{"compound": "Al5N3O3", "space_group": "Pmm2", "method": "HSE", "calculated band gap [eV]": 5.04}
{"compound": "A15 Ti3Ir", "system": "-1% [001] uniaxial strain", "method": "HSEsol", "calculated band gap [eV]": 0.00, "lab value": "unstrained Ti3Ir (Pm-3n): band gap = 0 eV (a metal, no gap)"}